1. tetragonal Ba2SrCaCd in P4/mmm: PET-OMat-S (machine-learned potential) E_form 0.01 eV/atom
2. tetragonal NiAu4Ag in P4/mmm, +1.5% shear deformation between [100] and [001]: MACE-MPA-0 (machine-learned potential) elastic strain energy 0.480 meV per atom, shear stress τ 0.609 GPa
3. orthorhombic SrPbSb2O4Cl2 in Amm2: MACE-MPA-0+D3(BJ) (machine-learned potential) bulk modulus 53 GPa
4. CsNa4H5 in C2/m: DFT (r2SCAN) V/N 18.3 A^3/atom
5. orthorhombic MoRh2 in Immm: DFT-PBEsol bulk modulus 297 GPa
6. monoclinic Ra3Sr3S5O in Cm: DFT-PBEsol calculated band-gap energy 2.14 eV
7. tetragonal LaSc2In3 in P4/mmm: PET-OMat-S (machine-learned potential) softest optical mode frequency at q = 0 (negative if unstable) 69.54 cm-1
8. monoclinic ScAlN2 in C2/m: HSE06+BSE RI at 589 nm (incl. excitons) 2.529
9. rhombohedral Cu2TeI6 in R-3: PET-OMat-S+D3(BJ) (machine-learned potential) softest optical mode frequency at q = 0 (negative if unstable) 29.50 cm-1
10. tetragonal Sc2Te in I4/mmm, biaxial ε∥ = -1.5%, (001) plane: HISS average DOS within approximately ±0.2 eV of the Fermi level 0.686 states/eV per atom, elastic strain energy 4.857 meV per atom, half-trace of the in-plane stress tensor (compression negative) -2.494 GPa
11. tetragonal Ba2AgSbO6 in I4/m: N12 E_form -1.70 eV/atom
12. rhombohedral Ti2Pd2GeSi in R3m, biaxial ε∥ = -1.2%, (0001) plane: DFT (r2SCAN) lattice parameter along the a axis 4.107 angstrom, lattice parameter c 41.13 angstrom, density 6.788 g/cc, nearest-neighbor distance averaged over all atoms 2.524 angstrom, smallest first-neighbour distance of palladium 2.512 angstrom, distance from Pd to its farthest first-shell neighbor 2.598 angstrom
13. rhombohedral Ag6TeSe6 in R-3m: DFT-PBEsol (remark: without LO-TO splitting) highest phonon wavenumber at q = 0 (without LO–TO splitting) 209 cm-1
14. rock-salt vanadium(IV) carbide in Fm-3m: DFT (r2SCAN) V/N 8.9 A^3/atom; vs expt.: volume 9.14 Å³/atom (diffraction)
15. LaTaO4 in Cmc21: hybrid DFT (HSE06) lattice parameter along the a axis 3.940 angstrom, lattice parameter b 14.80 angstrom, lattice parameter c 5.637 angstrom, density 7.758 g/cc, nearest-neighbor distance averaged over all atoms 2.019 angstrom; vs expt.: a = 3.935, b = 14.757, c = 5.633 Å (diffraction, on the paper's own axes)
16. hexagonal barium monosulfide (BaS) in P63/mmc: PET-OMAD-S (machine-learned potential) isotropic shear modulus μ (Hill approximation) 21.03 GPa, VRH Young's modulus 54.03 GPa, C11 62.33 GPa, C12 34.27 GPa, C13 21.92 GPa, C33 97.62 GPa